Simulation summary

PBE+D3(BJ) gives monoclinic TaSSe (No. 10) an average DOS within approximately ±0.4 eV of the Fermi level of 0.448 states/eV per atom and an E − E(R3m ordering) of -4.145 meV/atom.
PBE+D4 predicts that B1 lanthanum monoantimonide has an average volume per atom of 34.1 Å^3/atom. Experiment gives it a volume of 34.35 Å³/atom (diffraction).